| Compound | Symmetry | Case | observed | Functional | Remark | Result |
|---|---|---|---|---|---|---|
| tetragonal Cl6 K2 Sn1 Sr1 | P4/mmm | - | - | PBE+SOC | doubtful: it includes the strain energy of another functional's geometry | formation energy per atom -1.92 eV per atom |
| sylvanite AuAgTe4 | - | -1.5% (100) biaxial strain | unstrained AuAgTe4 (P2/c): volume = 27.76 Å³/atom (diffraction) | PBE+D3(BJ) | - | average volume per atom 27.0 Å³ per atom |
| triclinic Ge5 Pb1 Si3 Zr1 | P1 | - | - | MS2 | - | mean density of states in a window of roughly ±0.2 eV centred on E_F 0.384 states/eV per atom |
| rhombohedral scandium aluminate | R32 | constrained to the GaAlO3 lattice | - | PBEsol | - | hole eff. mass (directional harmonic avg.) 2.401 m_e |
| BaSrHf2O6 | P4/mmm | +2% uniaxial strain along [110], other dimensions held | - | r²SCAN | - | m_e* 0.49 m_e |
| rock-salt NaCl | Fm-3m | - | band gap = 8.5 eV | HSE06@PBE | - | computed E_g^dir 6.297 eV |
| Pb2GeSi5 | Cm | -2% uniaxial strain along [010] | - | PBEsol | - | average volume per atom 24.1 Å³ per atom |
| Ga2AlPAs2 | P3m1 | -0.5% biaxial strain in the (0001) plane | - | PBE | doubtful | static k value 13.6 |
| quartz (silica) | P3221 | -1% (0001) biaxial strain | unstrained SiO2 (α-quartz, P3121): a = 4.91, c = 5.371 Å (natural mineral, XRD Rietveld); unstrained SiO2 (β-quartz (low-temperature, trigonal), P3121): density = 2.65 g/cm³ (298 K) | PBE | - | a-axis lattice constant 4.979 Å; lattice constant c 5.528 Å; ρ_calc 2.522 g/cm^3; mean distance to the closest neighbouring atom 1.625 Å; shortest bond length from O to its first coordination sphere 1.625 Å; first-shell O bond distance (max.) 1.628 Å |
| tetragonal Ag2 La1 Li1 | P4/mmm | - | - | PW91 | - | frequency of the lowest Γ-point optical mode (negative values denote imaginary frequencies) -31.70 cm-1 |
| orthorhombic cadmium selenate | Cmcm | - | - | HSE06 | - | computed energy gap 3.61 eV |
| HfSiSe | P4/nmm | +2% biaxial strain in the (001) plane, other dimensions held | - | PET-OMat-S (machine-learned potential) | - | frequency of the lowest Γ-point optical mode (negative values denote imaginary frequencies) 83.39 cm-1 |
| orthorhombic Fe1 Ge1 Sn1 | Ima2 | ferromagnetic (110) sheets with alternating magnetization | - | PBE | - | magnetic moment per atom 0.00 μ_B/atom |
| monoclinic C2 Hf3 N2 Nb1 | Cm | -1.5% uniaxial strain parallel to [001] | - | PET-MAD-S 1.6 (machine-learned potential) | - | strain energy per atom 2.934 meV/atom; longitudinal stress in uniaxial tension (+) or compression (−) -5.244 GPa |
| In2Ge2O7 | Fd-3m | +2% biaxial strain in the (001) plane, other dimensions held | - | r²SCAN | doubtful | hole eff. mass (directional harmonic avg.) 1.805 m_e; strain energy per atom 12.78 meV/atom |
| cubic As1 Bi1 Sr3 | Pm-3m | under 1.5 GPa pressure | - | HSE06 | - | computed E_g^dir 0.293 eV |
| SiC | R-3m | - | SiC (α (6H), P63mc): Young's modulus = 450 GPa; SiC (α, P63mc): shear modulus = 200 GPa | LDA | - | Voigt–Reuss–Hill shear modulus 165.9 GPa; polycrystalline Young's modulus (Hill) 392.0 GPa; C11 482.1 GPa; C12 80.58 GPa; C13 51.24 GPa |
| trigonal ordered Sn0.25Si0.75 | P3m1 | -1.6% uniaxial strain parallel to [11-20] | - | LDA | - | strain energy per atom 2.231 meV/atom; longitudinal stress in uniaxial tension (+) or compression (−) -2.066 GPa |
| monoclinic Ag1 As1 Hg1 S3 | Cc | +1% (001) biaxial strain | unstrained Ag1 As1 Hg1 S3 (Cc): band gap = 1.9 eV (powder) | PBE+D3(BJ) | - | computed energy gap 1.19 eV |
| trigonal As5 In6 P1 | P3m1 | - | - | SevenNet-l3i5 (machine-learned potential) | without LO-TO splitting | highest phonon wavenumber at q = 0 (without LO–TO splitting) 311 cm-1 |
| monoclinic ordered Ta0.6Nb0.4C | C2/m | - | - | PBEsol | - | formation energy per atom -0.66 eV per atom |
| InBN2 | P-4m2 | +0.5% uniaxial strain along [110] | - | PET-MAD-S 1.6 (machine-learned potential) | - | average volume per atom 10.0 Å³ per atom |
| orthorhombic ordered Hf0.5Ti0.5Si2 | Amm2 | - | - | PBE | - | a-axis lattice constant 3.619 Å; unit cell dimension b 3.612 Å; lattice constant c 14.12 Å; ρ_calc 6.093 g/cm^3; mean distance to the closest neighbouring atom 2.538 Å |
| cubic LAO | Pm-3m | -3% uniaxial strain parallel to [110] | - | PBE+D3(BJ) | doubtful | hole eff. mass (directional harmonic avg.) 0.862 m_e |